[r2SCAN] NbIr2 [I4/mmm]: volume = 15.8 Å³ per atom
[PET-OMAD-S (machine-learned potential)] ScGa4AlSb6 [P3m1]: volume = 29.6 Å³ per atom
[HSE06] AlGaNAs [P3m1, #156], under 9 GPa: volume = 15.3 Å³ per atom
[optB86b-vdW] Ga2Al2As3Sb [C2]: volume = 24.7 Å³ per atom
[LDA] zinc-blende ZnS [F-43m, #216], (111) in-plane biaxial strain of +1%: volume = 19.2 Å³ per atom; vs experimental value: unstrained ZnS (F-43m): volume 20.51 Å³/atom (diffraction)
[PBEsol] Fe2PtPd [P4/mmm]: volume = 13.3 Å³ per atom
[PET-OMAD-S (machine-learned potential)] K2HgSnSe4 [I-42m], at 1 GPa: volume = 26.6 Å³ per atom; vs experimental value: K2HgSnSe4 (I-42m) at ambient pressure: volume 28.27 Å³/atom (diffraction)
[r2SCAN] Ba2ErTaO6 [Fm-3m]: volume = 15.0 Å³ per atom
[SG4] CdZn5Se3Te3 [P3m1]: volume = 26.0 Å³ per atom
[PBEsol] Ga4AlNAs4 [R3m]: volume = 20.3 Å³ per atom
[PBEsol] caesium auride oxide (Cs3AuO) [Pm-3m, #221]: volume = 37.7 Å³ per atom; vs experimental value: Cs3AuO (P63/mmc): volume 37.49 Å³/atom (diffraction)
[LDA] MgCdSe2 [Cm]: volume = 26.1 Å³ per atom
[r2SCAN] strontium metatantalate (SrTa2O6) [Pbam, #55]: volume = 13.4 Å³ per atom; vs experimental value: SrTa2O6 (Pnma): volume 13.12 Å³/atom (diffraction)
[PBEsol] B4NP2As [Pm, #6]: volume = 10.5 Å³ per atom
[PET-MAD-S 1.6 (machine-learned potential)] AlLaF6 [Fm-3m, #225]: volume = 17.9 Å³ per atom
[N12] Al3Fe2 [I4/mmm, #139]: volume = 11.9 Å³ per atom
[LDA] Al4GaN2P3 [I-4m2, #119], (001) in-plane biaxial strain of -1.6%: volume = 15.2 Å³ per atom
[HSEsol+SOC] Ga3InP3Sb [P3m1, #156], (11-20) in-plane biaxial strain of +1.6%: volume = 23.6 Å³ per atom
[r2SCAN] Rh2OsNb [C2/m, #12]: volume = 14.6 Å³ per atom
[PBEsol] TaTiGe [P4/nmm, #129]: volume = 16.7 Å³ per atom
[SG4] PdTeSe [Pmn2_1, #31]: volume = 22.2 Å³ per atom
[HSE06] α-dilithium oxide: volume = 7.9 Å³ per atom; vs experimental value: volume 8.26 Å³/atom (diffraction)
[PBEsol] Zr3TiN2 [Amm2]: volume = 14.8 Å³ per atom
[SevenNet-l3i5 (machine-learned potential)] PtNi [R-3m], -1% biaxial strain in the (11-20) plane: volume = 13.4 Å³ per atom
[r2SCAN] Pb2Hf2CGe3 [Pmm2, #25]: volume = 26.0 Å³ per atom
[r2SCAN] ScNa2SbTe4 [P2/m, #10]: volume = 30.5 Å³ per atom
[PBEsol] InKTe2 [I4/mcm, #140]: volume = 33.2 Å³ per atom; vs experimental value: volume 33.53 Å³/atom (diffraction)
[HISS] ZnAuPt [I4mm, #107]: volume = 15.3 Å³ per atom
[HSE06] sodium hexafluorotantalate (NaTaF6) [Fm-3m, #225]: volume = 18.6 Å³ per atom
[HSE06] SrO2 [Immm], +1% uniaxial strain along [100]: volume = 15.4 Å³ per atom; vs experimental value: unstrained SrO2 (I4/mmm): volume 13.76 Å³/atom (diffraction)
[r2SCAN] YInS3 [R3c]: volume = 23.9 Å³ per atom
[HSE06+D3] Ca2ClFAt2 [P-4m2]: volume = 29.6 Å³ per atom